First-principles data

CoZrC (P-62m), (10-10) facet, 5.1 Å film by HSE06 (remark: doubtful: it includes the strain energy of another functional's geometry) => surface formation energy 2.38 J/m²
Zn2HgSeTe2 (P3m1), neutral Cu interstitial defect, 36-atom cell, from the pure elements by r²SCAN+SOC (remark: doubtful) => E_f 1.62 eV
HfZr2N (Cmc21) by PBEsol => average volume per atom 17.3 Å³/atom
Mg3ZnO4 (P4/nmm), (100) surface, 6.0 Å film by PBEsol+D3(BJ) (remark: doubtful: it includes the strain energy of another functional's geometry) => surface formation energy 2.80 J/m²
TiS3 (Cmcm), sheet, 1 layer by HLE17 => E_vac − E_CBM 6.27 eV
tetragonal lead(II,IV) oxide, Ag-on-Pb substitution (6-fold site), 1 in 12 by r²SCAN => substitution energy E_sub 3.90 eV
ZrRuCoGa (F-43m) by r²SCAN => D(E) averaged from about 0.2 eV below to about 0.2 eV above E_F 0.100 states/eV per atom
NbTaTi2Se8 (Cm) by PBEsol => average volume per atom 23.6 Å³/atom
MnCo2NiPt4 (Fmm2) by MACE-MPA-0 (machine-learned potential) => average volume per atom 13.9 Å³/atom
Zn5PtY2 (P21/m), neutral antisite Pt on the Zn sublattice (9-fold site), 32-atom cell, from the pure elements by HSE06 (remark: doubtful: it includes the strain energy of another functional's geometry) => E_f -1.23 eV
Sb6S2Se2Te5 (P-1), neutral antisite Se on the Sb sublattice (next to 1 S), 30-atom cell, from the pure elements by HSE06+D3(BJ) (remark: doubtful: it includes the strain energy of another functional's geometry) => E_f 1.08 eV
PdIrHfSc (F-43m) by PBEsol (remark: without LO-TO splitting) => highest Γ-point phonon frequency 236 cm⁻¹
BaSrAu4 (P6/mmm), (11-20) surface, 4.8 Å film by r²SCAN => avg. NN distance r_NN 3.001 Å, slab thickness d between the centres of the outermost atoms 2.781 Å, shortest interatomic distance 2.882 Å
2H-molybdenum disulphide, La-on-Mo substitution, 1 in 8 by rVV10 (remark: doubtful) => net μ_spin per cell 1.844 Bohr magnetons, largest on-site spin moment 0.253 Bohr magnetons
Cu12Pt3Rh (P4/mmm), Ni-on-Cu substitution (site 3 of 5), 4.17% Ni by r²SCAN => D(E) averaged from about 0.4 eV below to about 0.4 eV above E_F 0.609 states/eV per atom
Cu2Pt2Co (R3m), (11-20) facet, 6.7 Å film by MACE-MPA-0 (machine-learned potential) => surface formation energy 1.81 J/m²
mullite-type Al4Bi2O9, As-on-O substitution (site 3 of 4), 1 in 18 by LDA => net μ_spin per cell 1 Bohr magnetons, largest on-site spin moment 0.277 Bohr magnetons
Cu2HgGeSTe3 (Cm) by r²SCAN => average volume per atom 26.3 Å³/atom
AlZn (P4/nmm), neutral C interstitial defect, 32-atom cell by PBEsol (remark: doubtful) => D(E) averaged from about 0.4 eV below to about 0.4 eV above E_F 0.314 states/eV per atom
Sn5Ba3 (Cmcm) by r²SCAN => lattice parameter a 11.11 Å, unit-cell parameter b 9.134 Å, lattice parameter c 11.22 Å; vs measured: a = 10.995, b = 8.987, c = 11.176 Å (on the paper's own axes)
Pt2Fe3 (I4/mmm) by WC => D(E) averaged from about 0.2 eV below to about 0.2 eV above E_F 0.914 states/eV per atom, spin polarization ratio near the Fermi energy -66.07 %, largest on-site spin moment 3.060 Bohr magnetons
Ag4Al3 (C2/m), (100) surface, 11.0 Å film by HSE06 (remark: doubtful) => D(E) averaged from about 0.2 eV below to about 0.2 eV above E_F 0.372 states/eV per atom
AlB2PAs2 (Imm2), neutral vacant As site, 30-atom cell by PBE0 (remark: doubtful: the run may have ended in a false, metastable or unconverged electronic or spin state) => calculated max. energy gap near E_F 0.704 eV, calculated energy gap between occupied and unoccupied states 0.000 eV
Sc2HfZn6 (P6/mmm), neutral Sc-on-Zn antisite, 27-atom cell by AM05 => D(E) averaged from about 0.4 eV below to about 0.4 eV above E_F 0.637 states/eV per atom